compound, space group, system, functional, cell volume per atom [Å^3/atom], expt.
PbSi₂CGe₂, "P3m1, no. 156", +2% (11-20) biaxial strain, DFT (PBEsol), 20.9, -
γ-Ge3N4, Fd-3m, -, r2SCAN+D3(BJ), 9.8, -
NbHfSi₂C₄, "P3m1, no. 156", -, hybrid DFT (HSE06), 12.6, -
LuY₃Ba₄O₁₀, "Cm, no. 8", -, B3LYP+SOC, 18.9, -
GaY, "Cmcm, no. 63", -, DFT (PBEsol), 23.2, volume = 23.79 Å³/atom (diffraction)
Zn2PtAg, P4/mmm, -, r2SCAN-L, 15.3, -
ε-Ag3Sn, Pmmn, +0.75% uniaxial strain along [010], r2SCAN+SOC, 18.8, unstrained Ag3Sn (Pmmn): volume = 18.49 Å³/atom (diffraction)
TiHf3B4, Pmm2, -, HSEsol+SOC, 12.1, -
HfGe₂TiO₈, "Cmmm, no. 65", -, DFT (PBEsol), 10.4, -
ZrSnF₆, "Fm-3m, no. 225", -, PET-MAD-S 1.6 (machine-learned potential), 21.7, "ZrSnF6 (P2/c): volume = 13.83 Å³/atom (295 K, diffraction)"
Al₂HfTi₃C₂, "P3m1, no. 156", -, OFR2, 14.4, -
Zr₂InScN₄, "Cmmm, no. 65", -, DFT (PBEsol), 11.8, -